Crystal	Symmetry	System	Method	Remark	Result	measured
Na₂RuBr₆	R3̄, #148	-	r2SCAN+rVV10	-	ρ 4.251 g cm⁻³; nearest-neighbor distance averaged over all atoms 2.587 angstrom; a-axis length 6.977 angstrom; unit-cell parameter c 17.41 angstrom; ⟨d⟩ from the Na site to its 6 NNs 2.930 angstrom	-
RbPb₂F₅	I4/mmm, #139	-	r2SCAN+rVV10	-	calculated band gap 4.2 eV	-
PAsTe₃	P2₁/m, #11	-	PET-OMat-S (machine-learned potential)	-	lowest zone-center optical phonon frequency (negative if imaginary) -40.75 1/cm	-
Hf2FeCo6	C2/m	-	PBEsol+SOC	-	total magnetic moment per atom 0.9 Bohr magnetons per atom	-
ZnGaAlS₄	I4̄, #82	under 1 GPa	r2SCAN	-	electron effective mass 0.33 m₀	-
Li₁₂As₂BiP	Imm2, #44	-	r2SCAN	doubtful	harmonic mean of the directional hole effective masses 0.429 m₀	-
C10H24N2NiO6	C2	at 1 GPa	r2SCAN+rVV10	-	V/N 8 Å^3/atom	C10H24N2NiO6 (C2) at ambient pressure: volume = 8.98 Å³/atom (293 K, diffraction)
TaPtGe	P21/m	-	r2SCAN	-	V/N 16 Å^3/atom	-
CdCuO₂	I4̄2d, #122	-	r2SCAN	-	V/N 14 Å^3/atom	-
Sb₂Ga₂SSe₅	Cm, #8	-	MS1	-	calculated direct gap Eg,dir 0.585 eV	-
manganese distannide (MnSn₂)	P4/mmm, #123	-	PBEsol	not the ground state	longitudinal sound speed in the polycrystalline material 3.537 km/s; transverse elastic wave velocity in the polycrystal 1.817 km/s; elastic-constant Debye temperature TD 217.6 K	-
hafnium orthosilicate (HfSiO₄)	Cmmm, #65	-	HSE12s	-	calculated direct gap Eg,dir 3.834 eV	-
Ge₂Sb₂Se₅	P3m1, #156	-	revTPSS	doubtful: it includes the strain energy of another functional's geometry	E − E(P3̄m1 order, 29% unlike pairs) 48.37 meV/atom	-
La₂SbTe	Fd3̄m, #227	-	PET-MAD-S 1.6 (machine-learned potential)	-	bulk modulus 52 GPa	-
Mo₂Pt₂Se₅Te₃	Pm, #6	-	rev-vdW-DF2	-	electronic DOS in a window of about ±0.4 eV centered on the Fermi energy 0.620 states/eV per atom	-
Co₈NiPt	P3m1, #156	-	rMS-RPBEl	-	total magnetic moment per atom 1.5 Bohr magnetons per atom	-
PdNiGe₂	P2₁/m, #11	under 6 GPa	PBEsol	-	V/N 14 Å^3/atom	-
Ta₇Mo	I4/mmm, #139	-	OFR2	-	electronic DOS in a window of about ±0.2 eV centered on the Fermi energy 1.223 states/eV per atom	-
B2 RuGa	Pm-3m	-1.5% biaxial strain in the (001) plane	optB88-vdW	-	electronic DOS in a window of about ±0.2 eV centered on the Fermi energy 0.929 states/eV per atom; mean carrier speed at the Fermi energy 4.689 10⁵ m/s; E_strain 5.209 meV/atom; mean biaxial stress (tension positive) -4.236 GPa	-
Zr₂TiS₂Se₄	P3m1, #156	-	HSE06+D3	-	V/N 24 Å^3/atom	-
Ti₂GaN	P6₃/mmc, #194	+1.5% [0001] uniaxial strain	HSE06	-	calculated band gap 0.0 eV	-
Sr₂Mo₃O₈	C2/m, #12	-	LDA	doubtful: it includes the strain energy of another functional's geometry	formation enthalpy -2.6 eV per atom	-
antimony(III) sulfide (Sb₂S₃)	R3̄c, #167	-	HSE06	-	calculated band gap 1.5 eV	Sb2S3 (orthorhombic stibnite, Pnma): band gap = 1.7 eV (single crystal, optical absorption)
Pd10Au2SeS	I4/mmm	+2% uniaxial strain along [001], other dimensions held	PET-OMat-S (machine-learned potential)	-	E_strain 3.666 meV/atom; uniaxial normal stress (compression negative) 3.535 GPa	-
C₄H₅NO₄Te	P1̄, #2	-	r2SCAN+D3(BJ)	doubtful	electron effective mass 2.00 m₀	-
Y2PtZn	P4/mmm	on the lattice of Y2NiZn	WC	-	electronic DOS in a window of about ±0.2 eV centered on the Fermi energy 0.617 states/eV per atom; mean carrier speed at the Fermi energy 4.231 10⁵ m/s	-
PbZn₇O₈	P3m1, #156	(0001) biaxial strain, ε = +3%	r2SCAN	-	electron effective mass 0.56 m₀	-
Co₆CuNi₅	Immm, #71	-	MACE-MPA-0 (machine-learned potential)	-	formation enthalpy 0.0 eV per atom	-
HfV2CrC4	R3m	-	SevenNet-l3i5 (machine-learned potential)	-	elastic stiffness coefficient c44 167.1 GPa; Hill-averaged Poisson ratio 0.307; longitudinal sound speed in the polycrystalline material 7.665 km/s; transverse elastic wave velocity in the polycrystal 4.045 km/s; elastic-constant Debye temperature TD 632.1 K	-
Au₆Al	R3̄, #148	under 20 GPa	PBEsol+SOC	-	electronic DOS in a window of about ±0.2 eV centered on the Fermi energy 0.295 states/eV per atom	-
Ti₂PdRh₅	I4/mmm, #139	-	PET-OMAD-S (machine-learned potential)	-	shear modulus (VRH average) 127.5 GPa; Young's modulus E in the Hill approximation 323.7 GPa; elastic stiffness coefficient c11 428.6 GPa; elastic stiffness coefficient c12 95.34 GPa; elastic stiffness coefficient c13 178.3 GPa; elastic stiffness coefficient c33 343.6 GPa	-
ZrTiSSe₃	Pm, #6	+1% [001] uniaxial strain	rev-vdW-DF2	-	electronic DOS in a window of about ±0.2 eV centered on the Fermi energy 0.176 states/eV per atom; E_strain 0.687 meV/atom; uniaxial normal stress (compression negative) 1.024 GPa	-